compound & symmetry & case & functional & mean atomic volume [A^3/atom] & measured \\
\hline
PuO & R-3m & - & DFT (PBEsol) & 14.1 & - \\
Ti$_5$Ru$_3$ & P4/mmm & +2.4% (100) biaxial strain & DFT (PBEsol) & 15.1 & - \\
Sr3Mg2Ag2Bi4 & P-3m1 & +2.4% biaxial strain in the (0001) plane & vdW-DF2 & 35.4 & - \\
MgCd$_2$HgTe$_4$ & P3m1 & P3m1 ordering, 10% unlike pairs & r2SCAN meta-GGA & 35.0 & - \\
RbTiBr$_3$ & P6$_3$/mmc & - & DFT (PBEsol) & 28.6 & - \\
Ta2MoGe2Si4 & C222 & - & r2SCAN meta-GGA & 14.6 & - \\
Cs$_2$Pt$_4$SeS$_5$ & Cm & - & PET-OMat-S (machine-learned potential) & 27.2 & - \\
ZrV$_2$N & P4/nmm & - & HSE12s & 12.8 & - \\
LiIn$_3$P$_2$Te$_2$ & P-4m2 & - & DFT (PBEsol) & 28.5 & - \\
Zr$_5$N$_4$ & R-3m & at a pressure of 10 GPa & DFT (PBEsol) & 12.6 & - \\
C$_8$H$_8$ClNO$_6$ & P-1 & at a pressure of 6 GPa & r2SCAN+D3(BJ) & 8.0 & C8H8ClNO6 (P-1) at ambient pressure: volume 10.37 Å³/atom (223 K, diffraction) \\
C5H8N4O4 & Cc & - & optB88-vdW & 9.1 & volume 9.37 Å³/atom (100 K, diffraction) \\
C$_{10}$H$_7$N$_3$ & P-1 & - & PET-MAD-S 1.6+D3(BJ) (machine-learned potential) & 10.3 & volume 10.36 Å³/atom (114 K, diffraction) \\
Ta$_5$WV$_4$ & P4/mmm & - & GAM & 16.2 & - \\
Ru$_3$Co$_2$Al$_5$ & R-3m & at a pressure of 12 GPa & PET-OMat-S (machine-learned potential) & 12.1 & - \\
Cd$_2$InSn & P2$_1$/m & - & DFT-LDA & 23.2 & - \\
AgCu3Zn4 & P4/mmm & -0.75% uniaxial strain along [001] & r2SCAN meta-GGA & 13.2 & - \\
Ba$_2$BiTaO$_6$ & Pmm2 & - & AM05 & 17.7 & - \\
Ga$_5$NPAs$_3$ & Imm2 & - & HSE06 hybrid DFT & 19.6 & - \\
PbHgZnTe$_3$ & I4mm & - & PET-MAD-S 1.6 (machine-learned potential) & 29.3 & - \\
RbHgNO$_3$Cl$_2$ & P6$_3$/mmc & - & SevenNet-l3i5 (machine-learned potential) & 22.0 & - \\
In2Al2BP5 & Cm & +2.4% biaxial strain in the (010) plane & PET-MAD-S 1.6 (machine-learned potential) & 21.0 & - \\
Rh$_2$CoAl$_2$ & I4/mmm & - & PET-OMat-S (machine-learned potential) & 13.7 & - \\
Co$_3$Pt$_7$ & C2/m & - & DFT (PBEsol) & 13.8 & - \\